Crystal & Space group & System & Method & Remark & Result & experiment \\
\hline
PdPtSe$_2$S$_2$ & P$\bar{1}$ & neutral selenium antisite on the sulfur site ($\mathrm{Se_{S}}$) (next to 2 Pd and 1 S), relative to the pure elements, supercell of 24 atoms & MACE-MPA-0 (machine-learned potential) & doubtful: it includes the strain energy of another functional's geometry & defect formation enthalpy ΔH$_f$ 0.07 eV & - \\
(10$\bar{1}$0) wurtzite indium monoantimonide surface & - & thickness t = 4.0 Å & PBE & - & ionisation energy 4.83 eV & InSb (F-43m): ionisation energy 4.8 eV (photoemission threshold) \\
CdI2-type magnesium diiodide & - & 2D sheet, 1-layer-thick film & rev-vdW-DF2 & doubtful: it includes the strain energy of another functional's geometry & formation energy per atom -1.32 eV per atom & - \\
GaP & R-3m & neutral P-on-Ga antisite, 28-atom cell & PBE+SOC & - & calculated largest E$_g$ near the Fermi energy 0.415 eV; calculated gap between the highest occupied and lowest unoccupied levels 0.163 eV & undoped GaP (zincblende, F-43m): band gap 2.3 eV (300 K) \\
(10$\bar{1}$0) w-boron nitride surface & P6$_3$mc & thickness t = 11.0 Å & non-SCC DFTB+LJ (tight binding) & - & calculated band gap 4.32 eV & bulk BN (phase not stated): band gap 6.4 eV (300 K, indirect) \\
(110) AgNiMn$_2$ surface & P4/mmm & thickness t = 6.1 Å & PBE & doubtful & DOS within ~0.2 eV of E$_F$ 0.563 states/eV per atom; spin polarisation in the vicinity of the Fermi level -28.22 % & - \\
NiAs-type scandium monotelluride & - & substitutional yttrium on the scandium site ($\mathrm{Y_{Sc}}$), +1% biaxial strain in the (0001) plane, 1/18 doping & PET-OMat-S (machine-learned potential) & - & substitution energy E$_{sub}$ -0.23 eV & - \\
RhAsI & P3m1 & - & PET-OMat-S (machine-learned potential) & doubtful: it includes the strain energy of another functional's geometry & formation energy per atom -0.18 eV per atom & - \\
BiSb$_3$Se$_2$Te$_4$ & - & substitutional tin on the antimony site ($\mathrm{Sn_{Sb}}$) (site 1 of 3) in a sheet, on 1 of 6 sublattice sites & PBEsol & doubtful: the moment doesn't fit the electron count, so bands are partly filled on this k-mesh & total spin magnetic moment of the cell 0.566 μB; maximum spin magnetic moment on a single atom 0.067 μB & - \\
(110) RbCsFCl surface & P4mm & thickness t = 6.3 Å & PBE & - & ionisation energy 5.81 eV & - \\
InAlScYN$_4$ & Pmm2 & - & r2SCAN & - & m$_e$* 0.69 m0 & - \\
Al8P4Sb3As & R3m & neutral Al-on-P antisite (site 2 of 2), 32-atom cell & HSE06 & doubtful & total spin magnetic moment of the cell 0.000 μB & - \\
(10$\bar{1}$0) WTeO$_6$ surface & R$\bar{3}$ & thickness t = 4.4 Å & PBEsol & - & electron affinity (EA) 7.58 eV & - \\
Ga$_3$Te$_2$Se & - & 2D sheet & HSE06+D3(BJ) & doubtful & ionisation energy 5.65 eV & - \\
ordered PdGe$_{0.5}$Si$_{0.5}$ & Pmn2$_1$ & - & MACE-MPA-0 (machine-learned potential) & without LO-TO splitting & highest Γ-point phonon frequency 308 cm⁻¹ & - \\
lead metagermanate & C2/m & - & r2SCAN+rVV10 & - & calculated band gap 1.45 eV & PbGeO3 (phase not stated): optical gap 3.94 eV (powder, nanostructure, flower-like microstructures of nanorods 100-300 nm wide, optical absorption edge) \\
(110) zinc-blende aluminium arsenide surface & F$\bar{4}$3m & thickness t = 4.1 Å & r2SCAN+rVV10 & - & ionisation energy 5.92 eV & AlAs (F-43m): ionisation energy 6 eV \\
ordered Sn$_{0.125}$Ge$_{0.25}$Si$_{0.625}$ & Cm & - & PBE0 & - & calculated band gap 1.63 eV & - \\
hexagonal Al1 Ga1 In2 O6 & #187 & Cd atom occupying a Ga lattice site (Cd_Ga), site fraction 1/4 & MACE-MPA-0+D3(BJ) (machine-learned potential) & - & substitution energy E$_{sub}$ 3.37 eV & - \\
indium metal & - & (111) slab, ~10 Å thick & PBEsol+D3 & doubtful & DOS within ~0.2 eV of E$_F$ 0.374 states/eV per atom & - \\
Ga$_6$P$_5$N & Cm & - & MACE-MPA-0 (machine-learned potential) & - & formation energy per atom -0.21 eV per atom & - \\
ordered MgI$_{1.75}$Br$_{0.25}$ & P3m1 & - & PBE+D3(BJ) & - & m$_e$* 0.57 m0 & - \\
(11$\bar{2}$0) Ag$_2$BaS$_2$ surface & P$\bar{3}$m1 & thickness t = 4.3 Å & PBEsol & - & calculated direct band gap 1.304 eV & - \\
LaFeSi & P4/nmm & - & r2SCAN+rVV10 & - & calculated band gap 0.00 eV & - \\
(0001) hcp metallic silver surface & P6$_3$/mmc & thickness t = 7.1 Å & PBEsol & - & DOS within ~0.2 eV of E$_F$ 0.301 states/eV per atom & - \\
(010) NiRuGeSi surface & Pmn2$_1$ & thickness t = 16.5 Å & r2SCAN & - & surface energy per unit area 2.36 J/m² & - \\
L11 CuNi & - & - & LDA & doubtful & maximum spin magnetic moment on a single atom 0.002 μB & - \\
θ-Al2O3 & C2/m & (100) surface, 5.8 Å film & HSE06@PBE & - & calculated direct band gap 6.076 eV & bulk Al2O3 (α (sapphire), R-3c): band gap 8.8 eV \\
CaGaAl2As & P3m1 & (11-20) surface, 6.3 Å film & PBE & - & surface energy per unit area 0.66 J/m² & - \\
Be$_2$KBO$_3$F$_2$ & R32 & neutral fluorine-site vacancy ($\mathrm{V_{F}}$), relative to the pure elements, supercell of 36 atoms & PBE & doubtful: it includes the strain energy of another functional's geometry & defect formation enthalpy ΔH$_f$ 6.65 eV & - \\
WTaS$_4$ & P$\bar{6}$m2 & - & r2SCAN+D3(BJ) & - & cell length a 3.245 angstrom; lattice parameter c 12.29 angstrom & - \\
SnZrBa$_2$O$_6$ & Fm$\bar{3}$m & substitutional titanium on the tin site ($\mathrm{Ti_{Sn}}$), on 1 of 4 sublattice sites & PBE & - & calculated largest E$_g$ near the Fermi energy 2.924 eV; calculated gap between the highest occupied and lowest unoccupied levels 2.924 eV & undoped BaZr0.5Sn0.5O3 (alloy, Pm-3m): band gap 4.2 eV (UV-vis diffuse reflectance at room temperature) \\